Computed values

Within DFT-LDA, Pb2SeTe [C2/m] (P2/m order with 50% unlike pairs) is found to have a theoretical E_gap of 0.39 eV. As measured, PbSe0.5Te0.5 (alloy, Fm-3m) has a band gap of 0.3 eV (300 K, optical gap).
Within DFT (PBEsol), Ga5AlP6 [P3m1] is found to have a theoretical E_gap of 1.44 eV.
cubic Sr2CaMoO6 [Fm-3m] (P = 2 GPa) was studied in HSE06@PBE, where its theoretical E_gap equals 3.96 eV. Experiment gives Sr2CaMoO6 (P21/c) at ambient pressure an optical gap of 2.7 eV (at room temperature, from the onset of optical absorption).
trigonal HfZrS4 [P-3m1] was studied in HSE06 hybrid DFT, where its theoretical E_gap equals 1.49 eV.
Within HSE06+D3(BJ), an ultrathin sheet of Sn2Cd2P2IBr is found to have a theoretical E_gap of 1.52 eV.
PbFCl-type CaFCl (P = 10 GPa) was studied in HSE06@PBE, where its theoretical E_gap equals 7.04 eV.
Within DFT (PBEsol), Mn2SiB [Pmn21] (on the lattice of Mn2GaB) is found to have a theoretical E_gap of 0.00 eV.
rhombohedral potassium germanium triiodide [R3m] was studied in GW (G₀W₀@PBE), where its theoretical E_gap equals 1.65 eV.
Within HSE06@PBE, Al5InSb6 [P31m] (+2% biaxial strain in the (0001) plane) is found to have a theoretical E_gap of 1.17 eV.
orthorhombic SnGeSi2O8 [Cmm2] was studied in HSE06@PBE, where its theoretical E_gap equals 4.35 eV.
cubic SrCaTiZrO6 [F-43m] was studied in HSE06 hybrid DFT, where its theoretical E_gap equals 3.96 eV.
tetragonal Zr2SnTiO8 [I-42m] was studied in DFT (PBE), where its theoretical E_gap equals 2.12 eV.